Li-Zn compound Li3Zn [Fm-3m] / WC / energy of formation -0.08 eV per atom
calcium copper bismuth arsenide Ca2Cu2BiAs [P-6m2] / DFT (PBEsol) / bulk modulus 58 GPa
CuAu-ordered GaAlAs2 [P-4m2], -2.25% biaxial strain in the (100) plane, other dimensions held / HSE06 hybrid DFT / calculated smallest direct gap 1.877 eV
CaMg2PAs [P3m1] / DFT (PBEsol) / static permittivity 15.4
CdAs2 [I4122] / HSE06 hybrid DFT (remark: doubtful: it includes the strain energy of another functional's geometry) / energy of formation -0.16 eV per atom [experiment: formation enthalpy = -4.2 kcal/mol (298 K)]
SnS2 [Fd-3m], +5.4% shear strain between [001] and [110] / r2SCAN meta-GGA / static permittivity 12.7 [experiment: unstrained SnS2 (P-3m1): static permittivity = 6.2 (along c)]
Li3TaSe2Te2 [Cmm2], uniaxial strain ε = +1.5% along [010] / HSE06 hybrid DFT / calculated band gap 2.79 eV
gallium aluminum nitride Ga3AlN4 [P-43m], under biaxial strain of +1.6% in the (001) plane / DFT (PBEsol) / calculated smallest direct gap 2.126 eV [experiment: Ga3AlN4 (alloy, P63mc): band gap = 3.95 eV (film, 106 nm, 300 K, spectroscopic ellipsometry)]
magnesium zinc selenide MgZn3Se4 [P-43m] / DFT (PBEsol) / static permittivity 9.5
Na2AuCuTe2 [P-6m2] / MACE-MPA-0 (machine-learned potential) / bulk modulus 35 GPa
Sr2Mn2OTe2F2 [I4/mmm], uniaxial strain ε = -1.5% along [110] / DFT (PBEsol) / volume 19.1 Å³ per atom
Rh-Mg-In compound Rh2MgIn [P4/mmm] / HSE06 hybrid DFT / volume 15.5 Å³ per atom
magnesium rhodium nickel carbide MgRhNi2C [P4/mmm], lattice parameters set to MgCoNi2C values / SCAN / net moment 0.00 μB per atom
Al3B4N7 [R3m] / rSCAN / hole mass (harmonic mean over directions) 0.877 m_e
magnesium cadmium telluride MgCdTe2 [P-4m2] / r2SCAN meta-GGA / lowest optical phonon at the zone centre (negative if imaginary) 46.11 cm⁻¹ / mean lattice thermal conductivity at 300 K 6.456 W/(m K) / lattice thermal conductivity across the c axis at 300 K 6.699 W/(m K) / lattice thermal conductivity along the c axis at 300 K 5.969 W/(m K) / mean lattice thermal conductivity at 300 K with a single isotope of each element 6.625 W/(m K)
LaPt2Al2B [P4/mmm] / MS-PBEl / density of states within about 0.2 eV of the Fermi level 0.547 states/eV per atom
Ni4SeTe3 [R3m] / TASK / calculated band gap 0.00 eV
ZnHgSSe [Cc] / r2SCANh / calculated band gap 1.23 eV
yttrium rhodium hydride YRhH6 [R-3m] / HSE12s / calculated band gap 1.96 eV
AuPO4 [I-4] / MACE-MPA-0 (machine-learned potential) / elastic constant C44 25.51 GPa / Poisson's ratio (Hill average) 0.202 / longitudinal speed of sound in a polycrystal 4.105 km/s / transverse speed of sound in a polycrystal 2.510 km/s / elastic Debye temperature 346.4 K
titanium tungsten silicide TiWSi4 [F222] / HSE06 hybrid DFT / calculated band gap 0.00 eV
Ag-Cu-Sn compound AgCuSn [I4mm] / HSE06 hybrid DFT / volume 18.0 Å³ per atom
zirconium vanadium nickel germanide ZrVNi2Ge4 [P4mm] / MACE-MPA-0 (machine-learned potential) / bulk modulus 121 GPa
Cr2InB [P63/mmc] / r2SCAN meta-GGA / volume 13.3 Å³ per atom
zirconium tungsten nitride ZrWN [P31m] / HSE06 hybrid DFT / density of states within about 0.2 eV of the Fermi level 0.244 states/eV per atom
Ag2ZnSiS2Se2 [C2] / GW (G0W0@PBEsol) / calculated band gap 1.65 eV
Y4Te3S4 [C2/m] / r2SCAN+D3(BJ)-ATM / mean electronic relative permittivity 7.439 / long-wavelength refractive index (mean over directions) 2.728
HfTaSe2Te2 [P2/m] / HSE06+D3(BJ) / energy of formation -0.93 eV per atom
Pt2B [P63/mmc], +1.12% shear strain between [0001] and [11-20] / DFT (PBEsol) (remark: without LO-TO splitting) / top optical phonon 548 cm⁻¹
scandium gallium oxide ScGaO3 [R-3c] / MACE-MPA-0+D3(BJ) (machine-learned potential) / lowest optical phonon at the zone centre (negative if imaginary) -252.3 cm⁻¹
strontium magnesium copper germanide SrMgCu2Ge2 [P-3m1], lattice parameters set to SrMgZn2Ge2 values / DFT (PBEsol) / density of states within about 0.2 eV of the Fermi level 0.451 states/eV per atom / Drude plasma energy (mean over directions) 4.551 eV / Drude plasma energy (in the basal plane) 4.787 eV / Drude plasma energy (along c) 4.037 eV / resistivity times mean free path, ρλ (mean over directions) 15.33 10⁻¹⁶ Ω m² / resistivity times mean free path, ρλ (in the basal plane) 14.12 10⁻¹⁶ Ω m²
W-Ni compound W2Ni [Cmmm], lattice parameters set to W2Mo values / HSE06 hybrid DFT / lowest optical phonon at the zone centre (negative if imaginary) -77.71 cm⁻¹